| Crystal | Symmetry | Case | Functional | Remark | Energy of formation [eV per atom] | lab value |
|---|---|---|---|---|---|---|
| MgHg3Se2Te2 | Cmm2 | - | hybrid DFT (HSE06) | doubtful: it includes the strain energy of another functional's geometry | -0.51 | - |
| RuCo<sub>3</sub>Ni<sub>3</sub> | R3m, No. 160 | - | r2SCAN+rVV10 | doubtful: it includes the strain energy of another functional's geometry | 0.11 | - |
| Cd<sub>2</sub>HgZn<sub>2</sub>Te<sub>5</sub> | R3m, No. 160 | - | DFT (PBEsol) | - | -0.32 | - |
| In<sub>3</sub>N<sub>2</sub>P | Cmc2<sub>1</sub>, No. 36 | - | PET-OMAD-S (machine-learned potential) | - | -0.02 | - |
| SbSe<sub>2</sub> | C2/m, No. 12 | starting from the C2 structure | HSE06+D3(BJ) | doubtful: it includes the strain energy of another functional's geometry | -0.22 | - |
| TaMo<sub>3</sub> | Immm, No. 71 | - | MACE-MPA-0 (machine-learned potential) | - | -0.12 | - |
| Na<sub>2</sub>PbF<sub>2</sub>I<sub>4</sub> | I4/mmm, No. 139 | - | DFT (LDA) | doubtful: it includes the strain energy of another functional's geometry | -1.40 | - |
| Y<sub>3</sub>BiO<sub>6</sub> | R-3, No. 148 | - | MACE-MPA-0 (machine-learned potential) | - | -3.06 | - |
| Sr<sub>2</sub>Ca<sub>2</sub>Sb<sub>2</sub>S | I4/mmm, No. 139 | - | MS-PBEl | - | -1.35 | - |
| Co<sub>8</sub>Mn<sub>3</sub>AlGa<sub>4</sub> | Pm-3m, No. 221 | - | DFT (LDA) | doubtful: it includes the strain energy of another functional's geometry | -0.28 | - |
| Hf<sub>2</sub>CSb | P6<sub>3</sub>/mmc, No. 194 | - | hybrid DFT (HSE06) | - | -0.85 | - |
| Pt3Al | I4/mcm | - | hybrid DFT (HSE06) | doubtful: it includes the strain energy of another functional's geometry | -0.85 | Pt3Al (P4/mbm): formation enthalpy = -280 kJ/mol, or -0.7255 eV/atom (quoted from the de Boer 1988 and Pretorius 1991 compilations) |
| Sc<sub>2</sub>In<sub>2</sub>GaN<sub>5</sub> | R-3m, No. 166 | - | r2SCAN+rVV10 | - | -0.93 | - |
| NbRu3 | P63/mmc | - | DFT (r2SCAN) | - | -0.14 | - |
| Zn<sub>2</sub>Si<sub>2</sub>P<sub>3</sub>As | C2, No. 5 | - | r2SCAN+D3(BJ)+SOC | doubtful: it includes the strain energy of another functional's geometry | -0.36 | - |
| YZnPb | P6<sub>3</sub>/mmc, No. 194 | - | PET-OMAD-S (machine-learned potential) | - | -0.48 | - |
| MgCoSn | P4/nmm, No. 129 | - | DFT (PBEsol) | - | -0.15 | - |
| SnReTe<sub>4</sub> | C2/m, No. 12 | - | rVV10 | - | 0.07 | - |
| CaLa<sub>2</sub>PbO<sub>6</sub> | R-3, No. 148 | - | N12 | - | -2.55 | - |
| Ti<sub>2</sub>MoGe<sub>2</sub> | P4/mbm, No. 127 | - | DFT (PBEsol) | - | -0.62 | - |
| TaMo6Cr | Cm | - | MACE-MPA-0 (machine-learned potential) | - | 0.00 | - |
| HfZr<sub>3</sub>Mo<sub>2</sub>Ge<sub>4</sub> | Amm2, No. 38 | - | r2SCAN+rVV10 | doubtful: it includes the strain energy of another functional's geometry | -0.74 | - |
| FeNiF<sub>6</sub> | R-3, No. 148 | - | DFT (r2SCAN) | - | -2.24 | - |
| PdCu<sub>4</sub>Sn | F-43m, No. 216 | - | hybrid DFT (HSE06) | doubtful: it includes the strain energy of another functional's geometry | -0.12 | - |